GGA-PBEsol predicts that Ti₂N₂O(010) in Cc (5.1 Å film) has an electron affinity χ of 4.21 eV.
PBE+U predicts that KRb3NiHgO4 in Amm2 has an average electron effective mass of 0.68 mₑ.
optB88-vdW gives Cs₄PdPtC₄ in P3̄m1 a calculated widest gap in the density of states around E_F of 1.573 eV and a calculated E_gap (HOMO-LUMO) of 1.573 eV.
SCAN predicts that a neutral Li vacancy (V(Li)) (next to 4 Ag and 4 Li) in Li₂AgAl in F4̄3m (32-atom cell) has an electronic DOS in a window of about ±0.4 eV centered on the Fermi energy of 0.320 states/eV per atom.
GGA-PBE gives SnSiO₄ in P2 an E_form of -2.04 eV atom⁻¹.
GGA-PBEsol predicts that Ti₂AlSi₃(010) in Amm2 (7.2 Å film) has an avg. NN distance r_NN of 2.535 Å, a film thickness t from the outermost nuclear positions of 5.792 Å and a shortest interatomic distance d_min of 2.472 Å.
GGA-PBEsol predicts that SnPtS₄(110) in Imma (10.2 Å film) has a VBM depth below vacuum of 5.84 eV.
rev-vdW-DF2 gives a two-dimensional (2D) nanosheet of orthorhombic germanium monoselenide (3 layers) an electron affinity χ of 3.82 eV. Experiment gives GeSe (Pnma) an electron affinity of 4.27 eV (ionisation energy less the band gap).
r²SCAN predicts that CoCu₃(001) in Cmcm (5.3 Å film) has an electronic DOS in a window of about ±0.2 eV centered on the Fermi energy of 0.508 states/eV per atom, a spin polarization near the Fermi level of -34.21 % and a maximum atom-resolved spin moment of 1.977 μ_B.
r²SCAN predicts that Cu2O in Pn-3m has a cell volume per atom of 12.9 Å^3/atom. In the lab, it shows a volume of 12.96 Å³/atom (diffraction).
MACE-MPA-0 (machine-learned potential) predicts that Zn2TeS in P-4m2 has a cell volume per atom of 24.9 Å^3/atom.
GGA-PBE predicts that the (110) surface of anatase TiO2 in I41/amd (6.7 Å film) has a VBM depth below vacuum of 6.50 eV. Measurements on TiO2 (anatase, I41/amd) find an ionisation energy of 7.3 eV (valence band maximum relative to vacuum).